Simulation summary

Formula	Space group	Case	Functional	Remark	Atomic volume [Å^3/atom]	measured
ZnAlBS$_4$	I$\bar{4}$	-	B1WC	-	18.3	-
wurtzite AlN	P63mc	-1.6% biaxial strain in the (11-20) plane	PBEsol	-	10.3	unstrained AlN (P63mc): volume = 10.43 Å³/atom (diffraction)
rutile HfO$_2$	P4$_2$/mnm	(001)-plane biaxial strain: +1%	LAK	-	12.8	unstrained HfO2 (P21/c): volume = 11.53 Å³/atom (diffraction)
Heusler NbNi2Ga	Fm-3m	-	SevenNet-l3i5 (machine-learned potential)	-	13.5	-
Li$_2$PbGeSeS$_3$	Cm	-	PET-OMat-S (machine-learned potential)	-	22.3	-
ordered W$_{0.4}$Mo$_{0.6}$	Fmmm	-	PBEsol	doubtful: it relaxed to a cell whose proportions differ from the given one's by over 8%	15.5	-
KInMo$_2$O$_8$	P$\bar{3}$m1	-	rMS-RPBEl	-	19.9	KInMo2O8 (Pnma): volume = 15.81 Å³/atom (diffraction)
ordered NaGa$_{0.5}$Al$_{0.5}$O$_2$	I$\bar{4}$	-	mBEEF	-	12.5	-
Ag$_5$Al	P4/mmm	-1.5% [100] uniaxial strain	PBEsol	-	16.3	-
WAlO$_4$	C2/m	-	r²SCAN	-	9.9	volume = 9.78 Å³/atom (diffraction)
TiTaNbC$_3$	P$\bar{3}$m1	-	HSE06	-	10.7	-
ScAuAg	P4/mmm	-	LDA	-	17.3	-
CuAl4	R-3m	-	EAM (force field)	-	15.7	-
Co$_6$Zn$_3$SnPb$_2$	Immm	-	PBEsol	-	13.4	-
Y$_3$Co$_2$Zn	P4/mmm	-	HISS	-	21.8	-
AuZn5	P-62m	-	vdW-DF-C09	-	13.8	-